Calculated properties

r2SCAN run on half-Heusler lithium magnesium nitride finished: density = 2.470 g/cm³, mean distance to the nearest neighbour = 2.146 Å, lattice constant a = 4.955 Å, mean distance from the N site to its 8 nearest neighbours = 2.146 Å; vs experiment: a = 4.955 Å (experimental value quoted from Kuriyama and co-workers); LiMgN (antifluorite type): density = 2.41 g/cm³